First-principles data

triclinic barium lanthanum ruthenium oxide Ba2LaRuO6 (space group P-1), +2% uniaxial deformation along [100] / HSE06@PBE / largest local magnetic moment (spin contribution): 1.990 Bohr magnetons [measured: unstrained Ba2LaRuO6 (P-1): ordered moment = 1.96 μB (powder, for Ru, neutron diffraction)]
ordered MoS$_{0.25}$Te$_{1.75}$, 2D sheet / rVV10 (remark: doubtful) / WF: 4.58 eV
ordered Sn$_{0.5}$Ge$_{0.5}$S$_{0.5}$Te$_{0.5}$ (space group R3m, no. 160), sheared by +3.38% between the [1-100] and [0001] axes / rev-vdW-DF2 (remark: doubtful: the gap is so narrow that the bands may be inverted) / reciprocal of the direction-averaged inverse hole effective mass: 0.100 m_e
WHfS$_3$Te (space group P-6m2, no. 187) / optB88-vdW (remark: doubtful: it includes the strain energy of another functional's geometry) / formation energy per atom: -0.94 eV atom⁻¹
Cr$_4$OF$_{11}$ (space group C2, no. 5) / PBE+U / a-axis lattice constant: 9.369 Å / cell parameter along the b axis: 5.114 Å / unit-cell parameter c: 8.772 Å / conventional unit-cell parameter β: 107.4 °
rock-salt stannous selenide (space group Fm-3m, no. 225) / DFT-LDA / polycrystalline shear modulus in the Voigt-Reuss-Hill approximation: 32.00 GPa / VRH Young's modulus: 81.48 GPa / C$_{11}$: 153.5 GPa / C$_{12}$: 13.09 GPa / C$_{44}$: 17.72 GPa / ν$_H$: 0.273 [measured: SnSe (Pnma): Poisson's ratio = 0.37 (ultrasonic pulse echo); SnSe (α, Pnma): shear modulus = 16 GPa, Young's modulus = 39 GPa]
perovskite SrVO$_3$ / DFT-LDA (remark: doubtful) / largest local magnetic moment (spin contribution): 0.113 Bohr magnetons
orthorhombic strontium hafnium oxide (space group Pnma, no. 62) / MACE-MPA-0 (machine-learned potential) / energy relative to the P4/mbm phase: -13.72 meV per atom
W$_6$AlSiC$_4$ (space group P-6m2, no. 187) / PET-MAD-S 1.6 (machine-learned potential) / formation energy per atom: 0.10 eV atom⁻¹
mixed-valence perovskite CsAuCl$_3$, under uniaxial strain of +0.8% in the [001] direction / MACE-MPA-0+D3(BJ) (machine-learned potential) / elastic strain energy: 0.244 meV per atom / applied uniaxial stress (σ > 0 for tension): 0.316 GPa
low cristobalite (silicon(IV) oxide) / PET-OMat-S (machine-learned potential) / volume: 15.3 Å³ per atom [measured: volume = 14.40 Å³/atom (338 K, diffraction)]
MoVSe$_4$ (space group P-6m2, no. 187) / rev-vdW-DF2 / volume: 20.3 Å³ per atom
wurtzite boron monophosphide (space group P6$_3$mc, no. 186) / PBE0@PBE / computed E$_g$ (direct): 4.266 eV [measured: BP (F-43m): smallest direct gap = 4.25 eV (film, photo- and electroreflectance)]
SnSi5C6 (space group P3m1), -1.6% biaxial strain in the (0001) plane / PET-OMat-S (machine-learned potential) / elastic strain energy: 8.966 meV per atom / ⟨σ$_∥$⟩ (tension positive): -8.058 GPa
ordered ZnS$_{0.5}$Se$_{0.5}$ (space group Cm, no. 8), -1% (100) biaxial strain / GGA-PBEsol / a-axis lattice constant: 12.96 Å / cell parameter along the b axis: 3.846 Å / unit-cell parameter c: 6.663 Å / ρ: 4.910 g/cm3 / mean distance to the closest neighbouring atom: 2.339 Å / shortest Zn–neighbor distance in the first coordination shell: 2.304 Å
cubic KCdF3 (space group Pm-3m), at 12 GPa / GGA-PBEsol / volume: 14.7 Å³ per atom [measured: KCdF3 (Pnma) at ambient pressure: volume = 16.13 Å³/atom (diffraction)]
PbSi5C6 (space group P3m1) / GFN1-xTB (tight binding) / bulk modulus: 184 GPa
AlB7N8 (space group Cm), at 4 GPa / HSE06@PBE / computed E$_g$ (direct): 3.573 eV
Sn$_2$CSe$_6$ (space group C222, no. 21), 3 GPa / PET-OMAD-S (machine-learned potential) / volume: 29.8 Å³ per atom
cubic lanthanum aluminium oxide (space group Pm-3m, no. 221), under biaxial strain of +3% in the (110) plane, other dimensions fixed / GGA-PBEsol / mean distance to the closest neighbouring atom: 2.070 Å / shortest La–neighbor distance in the first coordination shell: 2.667 Å / longest La bond length in the first coordination shell: 2.747 Å
Sr2RhO4 (space group I4/mmm) / DFT-LDA / density of states N(E) averaged over approximately E$_F$ ± 0.2 eV: 0.622 states/eV per atom / largest local magnetic moment (spin contribution): 0.000 Bohr magnetons
ordered Sc$_{0.75}$In$_{0.25}$N (space group P4/mmm, no. 123) / SevenNet-0 (machine-learned potential) / polycrystalline shear modulus in the Voigt-Reuss-Hill approximation: 104.8 GPa / VRH Young's modulus: 266.8 GPa / C$_{11}$: 348.4 GPa / C$_{12}$: 109.2 GPa / C$_{13}$: 130.2 GPa / C$_{33}$: 326.5 GPa
ordered Hf$_{0.5}$Zr$_{0.5}$GeO$_4$ (space group C222, no. 21) / MACE-MPA-0 (machine-learned potential) / volume: 12.8 Å³ per atom
lonsdaleite (C) (space group P63/mmc), at 2 GPa / GW (G0W0@PBEsol) / computed E$_g$ (direct): 6.650 eV [measured: C (diamond, Fd-3m) at ambient pressure: smallest direct gap = 7.02 eV (single crystal, 295 K, reflectance)]
NiCo2S4 (space group Fd-3m) / WC / density of states N(E) averaged over approximately E$_F$ ± 0.4 eV: 0.568 states/eV per atom
titanium monosilicide (space group Cmmm, no. 65), +1.6% strain along [001], no Poisson relaxation / DFT-LDA (remark: without LO-TO splitting) / highest phonon wavenumber at q = 0 (without LO–TO splitting): 352 cm^-1
barium lead oxide (space group Imma, no. 74), under uniaxial strain of +1% in the [100] direction / r²SCAN / volume: 15.9 Å³ per atom [measured: unstrained BaPbO3 (Imma): volume = 15.44 Å³/atom (diffraction)]
VPbS$_2$ (space group P6$_3$/mmc, no. 194), -3% (11-20) biaxial strain / WC (remark: doubtful) / density of states N(E) averaged over approximately E$_F$ ± 0.2 eV: 0.298 states/eV per atom
WC-type molybdenum monophosphide, +3.6% strain along [11-20], no Poisson relaxation / r²SCAN / density of states N(E) averaged over approximately E$_F$ ± 0.2 eV: 0.427 states/eV per atom / mean Fermi speed: 5.715 10⁵ m/s
ordered InGa$_{0.5}$Al$_{0.5}$Se$_3$ (space group Cm, no. 8) / GGA-PBEsol / avg. 1NN shell distance (Se site): 2.813 Å
hcp Cd (space group P63/mmc), at 6 GPa / DFT-LDA (remark: without LO-TO splitting) / highest phonon wavenumber at q = 0 (without LO–TO splitting): 140 cm^-1
lonsdaleite-type elemental tin, under biaxial strain of -3% in the (11-20) plane, other dimensions fixed / GFN1-xTB (tight binding) / elastic strain energy: 26.76 meV per atom / ⟨σ$_∥$⟩ (tension positive): -4.335 GPa